rhombohedral Al₄InP₅ (R3m), -0.5% biaxial strain parallel to (0001) by r2SCAN => strain energy per atom 0.638 meV per atom, average of the two in-plane principal stresses (tension taken as positive) -0.956 GPa
tetragonal CaNaBN₂ (I4̄m2) by r2SCAN => effective mass of electrons 0.51 m₀
La2PtSe (R-3m) by r2SCAN+SOC => N(E) within ~0.2 eV of EF 0.494 states/eV per atom
KNaAu2Te2 (Amm2) by MACE-MPA-0+D3(BJ) (machine-learned potential) (remark: doubtful: it relaxed to a cell whose proportions differ from the given one's by over 8%) => ΔEf -0.50 eV/atom
zinc-blende BeSe, at a pressure of 20 GPa by SOGGA11 (remark: without LO-TO splitting) => highest Γ-point phonon frequency 637 cm-1 [measured: BeSe (F-43m): highest zone-centre phonon 501 cm⁻¹ (film, Raman scattering)]
B4P2AsSb (P-4m2), -4.5% uniaxial strain along [001], other dimensions held by PBE0 => computed VBM–CBM gap 1.84 eV
tetragonal Ga₂AgAsS₂ (I4̄m2) by AFQMC => cohesive energy Ec 3.495 eV/atom
rhombohedral GaYSc₆O₁₂ (R3̄) by HLE16 => computed VBM–CBM gap 4.45 eV